{"compound": "hexagonal ZrMgS₂", "space_group": "P6₃/mmc", "method": "WC", "CBM effective mass [m0]": 0.55}
{"compound": "tetragonal FeCuLuBaO₅", "space_group": "P4mm", "system": "+0.75% uniaxial strain along [110]", "method": "MACE-MPA-0 (machine-learned potential)", "remark": "not the ground state", "E_strain [meV atom⁻¹]": 0.597, "tension-positive uniaxial stress [GPa]": 1.904}
{"compound": "trigonal Ga₅InAsSb₅", "space_group": "P3m1", "system": "+1.2% uniaxial strain along [0001]", "method": "PET-OMat-S (machine-learned potential)", "average volume per atom [Å3/atom]": 30}
{"compound": "rhombohedral Mn₂Ag₂NiO₆", "space_group": "R3", "method": "DFT-PBEsol", "unit-cell edge length a [Å]": 4.968, "unit-cell parameter c [Å]": 17.14, "density ρ [g/cm³]": 6.531, "mean nearest-neighbour (NN) spacing [Å]": 2.009}
{"compound": "CuAu-ordered GaP₀.₅As₀.₅", "space_group": "P4̄m2", "method": "GFN1-xTB (tight binding)", "lowest Γ-point phonon frequency excluding acoustic modes (imaginary reported as negative) [cm-1]": 75.38}
{"compound": "orthorhombic Zn₃Hg₂MgTe₆", "space_group": "Pmm2", "system": "at 1 GPa", "method": "HLE17", "CBM effective mass [m0]": 0.11}
{"compound": "monoclinic sulphur trioxide", "space_group": "P2₁/c", "system": "+1% uniaxial strain along [001]", "method": "rev-vdW-DF2", "average volume per atom [Å3/atom]": 13, "experimental value": "unstrained SO3 (P21/c): volume = 13.78 Å³/atom (diffraction)"}
{"compound": "rhombohedral AsP₃", "space_group": "R3m", "system": "-1.5% biaxial strain in the (0001) plane", "method": "r²SCAN+D3(BJ)", "reflectance R at λ = 589 nm [%]": 31.75, "589 nm refractive index": 3.516, "k at 589 nm": 0.461, "193 nm refractive index": 1.645, "k at 193 nm": 2.335}
{"compound": "tetragonal Bi₂Sr₂BaO₆", "space_group": "I4/mmm", "method": "DFT-HSE06", "average volume per atom [Å3/atom]": 18}
{"compound": "rhombohedral HfSc₂SrO₆", "space_group": "R3̄", "method": "DFT-r2SCAN", "K_0 [GPa]": 143}
{"compound": "tetragonal ZnPt₄Fe", "space_group": "P4/mmm", "system": "-1.5% biaxial strain in the (001) plane", "method": "SCAN+rVV10", "remark": "doubtful", "E_strain [meV atom⁻¹]": 6.584}
{"compound": "monoclinic C₆Cl₂N₂S₄", "space_group": "P2₁/c", "system": "-1.2% biaxial strain in the (001) plane", "method": "r²SCAN+D3(BJ)", "calculated VBM–CBM gap [eV]": 0.8}